Computed values

Task: estimate the DFT-PBEsol result for Mg6B14O26(SO4) (space group R3).
Answer: V/N 9 A^3/atom

Q: What does DFT-HSE06 give for wurtzite ZnS (space group P63mc)?
A: The V/N is 20 A^3/atom.
Experiment gives it a volume of 19.81 Å³/atom (diffraction).